DFT results

[r2SCANh] orthorhombic HfZnN2 [#43]: computed electronic band gap = 3.2 eV
[r2SCAN+rVV10] (0 1 0)-oriented orthorhombic sodium nickel dioxide surface [#59], 11.3-Å-thick slab (remark: doubtful: a missing or small moment may come from starting with too little spin, or none): N(E) within ~0.2 eV of E_F = 0.245 states/eV per atom
[r2SCAN] 3R β-CuCNS [R3m]: lattice parameter a = 3.788 Å, cell length c = 16.38 Å; vs experiment: a = 3.857, c = 16.449 Å (3-layer polytype, powder X-ray diffraction)
[HSE06] rhombohedral InCdSbS [#160] (remark: doubtful: the gap is so narrow that the bands may be inverted): m_e* = 0.07 m_e
[PBEsol] Sc2IrNi3 [R-3m]: C33 = 307.2 GPa, C44 = 71.84 GPa, VRH Poisson's ratio = 0.320, longitudinal sound velocity v_l (polycrystalline) = 5.531 km s⁻¹, polycrystalline transverse sound velocity = 2.844 km s⁻¹, Debye temperature from elastic constants = 393.9 K
[PBEsol] orthorhombic cesium tetrabromogallate [#62], V_Ga⁰, 24-atom supercell: net magnetic moment of the simulation cell (spin only) = 1 μB, largest local magnetic moment (spin contribution) = 0.414 μB
[r2SCAN] jacobsite (manganous ferrite), Ru_Fe, 1 out of 8 (remark: doubtful): lattice parameter a = 8.571 Å, mean distance between the dopant and its 6 nearest neighbours = 2.015 Å, ΔV_atom/V_atom = -0.065 %
[GW (G0W0@r2SCAN)] rhombohedral Al2B4N5P [#146], atomically thin sheet, number of layers: 2: computed electronic band gap = 2.8 eV